Crystal & Space group & Case & Theory & Remark & Result & measured \\
\hline
ZrNi₂Ga & Fm3̄m & same cell size and shape as TiNi₂Ga & PBEsol & - & mean distance to the closest neighbouring atom 2.515 Å; average of the 8 shortest interatomic distances from the Zr site 2.515 Å & - \\
dihafnium silicide (Hf₂Si) & I4/mcm & same cell size and shape as Ta₂Si & PBEsol & - & mean distance to the closest neighbouring atom 2.599 Å; average of the 15 shortest interatomic distances from the Hf site 3.002 Å & - \\
4H-silver & - & (0001) in-plane biaxial strain of -4.5%, no out-of-plane cell relaxation & PBEsol & - & mean distance to the closest neighbouring atom 2.725 Å; shortest Ag nearest-neighbour distance 2.725 Å; maximum distance from Ag to its first-shell neighbors 2.838 Å & - \\
1T-palladium ditelluride & - & (0001) in-plane biaxial strain of +2.4%, no out-of-plane cell relaxation & PBEsol & - & mean distance to the closest neighbouring atom 2.726 Å; shortest Te nearest-neighbour distance 2.726 Å; maximum distance from Te to its first-shell neighbors 2.726 Å & - \\
barium selenide (BaSe) & Fm3̄m & same cell size and shape as BaS & r2SCAN & - & mean distance to the closest neighbouring atom 3.211 Å; average of the 6 shortest interatomic distances from the Se site 3.211 Å & - \\
B2 MgLa & - & [001] axis strained by +2%, remaining dimensions unchanged & PBEsol & - & mean distance to the closest neighbouring atom 3.408 Å; shortest La nearest-neighbour distance 3.408 Å; maximum distance from La to its first-shell neighbors 3.408 Å & - \\
lithium cyanamide (Li₂CN₂) & I4/mmm & [001] axis strained by +2%, remaining dimensions unchanged & PBEsol & - & mean distance to the closest neighbouring atom 1.572 Å; shortest Li nearest-neighbour distance 2.075 Å; maximum distance from Li to its first-shell neighbors 2.075 Å & - \\
TiVC₂ & P4/mmm & same cell size and shape as TiNbC₂ & PBEsol & - & mean distance to the closest neighbouring atom 2.182 Å; average of the 6 shortest interatomic distances from the V site 2.189 Å & - \\
cubic K3Sb & Fm-3m & - & PBEsol & doubtful & mean distance to the closest neighbouring atom 3.610 Å; lattice constant a 8.338 Å; average of the 8 shortest interatomic distances from the K site 3.610 Å & a = 8.493 Å (powder) \\
NiAgIn₂ & Fm3̄m & - & PBEsol & - & mean distance to the closest neighbouring atom 2.813 Å; lattice constant a 6.497 Å; average of the 12 shortest interatomic distances from the In site 2.959 Å & - \\
Zr₂TaHfN₄ & P6̄m2 & same cell size and shape as Zr₂TaNbN₄ & PBEsol & - & mean distance to the closest neighbouring atom 2.213 Å; average of the 6 shortest interatomic distances from the Hf site 2.222 Å & - \\
SrPd₂Si₂ & I4/mmm & same cell size and shape as SrAg₂Si₂ & PBEsol & - & mean distance to the closest neighbouring atom 2.663 Å; average of the 4 shortest interatomic distances from the Pd site 2.488 Å & - \\